We ran revTPSS on GeSi3O8 (space group C2, #5) and found that its theoretical largest energy gap near the Fermi level is 5.166 eV and its theoretical highest occupied to lowest unoccupied eigenvalue gap is 5.166 eV.

When undoped Si3N4 (Fd-3m) is measured, the band gap is 5.05 eV. When Al on the Si site (4-fold site) in γ-silicon nitride (space group Fd-3m, #227) (site fraction 1/12) is calculated with PBE+D3(BJ), the theoretical largest energy gap near the Fermi level is 3.380 eV and the theoretical highest occupied to lowest unoccupied eigenvalue gap is 0.000 eV.

In the lab, MgSiAs2 (I-42d) shows a band gap of 1.83 eV. We ran PBE0@PBE on chalcopyrite MgSiAs2 (space group I-42d) and found that its theoretical largest energy gap near the Fermi level is 2.362 eV and its theoretical highest occupied to lowest unoccupied eigenvalue gap is 2.362 eV.

When Hg on the Al site in AlInS3 (space group R32, #155) (site fraction 1/6) is calculated with RPBE, the theoretical largest energy gap near the Fermi level is 0.862 eV and the theoretical highest occupied to lowest unoccupied eigenvalue gap is 0.000 eV.

We ran r2SCAN on GaScMgO4 (space group R3m, #160) and found that its theoretical largest energy gap near the Fermi level is 3.874 eV and its theoretical highest occupied to lowest unoccupied eigenvalue gap is 3.874 eV.

As measured, undoped SiO2 (quartz, P3121) has a band gap of 9.0 eV (approximate). When neutral Li in an interstitial position in alpha-quartz silica (calculated in a cell of 27 atoms) is calculated with SCAN, the theoretical largest energy gap near the Fermi level is 6.162 eV and the theoretical highest occupied to lowest unoccupied eigenvalue gap is 0.000 eV.

We ran HSEsol on Al3In2ScN6 (space group P3m1, #156) and found that its theoretical largest energy gap near the Fermi level is 1.754 eV and its theoretical highest occupied to lowest unoccupied eigenvalue gap is 1.754 eV.

When delafossite copper indium oxide (space group R-3m, #166) is calculated with HSE06, the theoretical largest energy gap near the Fermi level is 1.732 eV and the theoretical highest occupied to lowest unoccupied eigenvalue gap is 1.732 eV.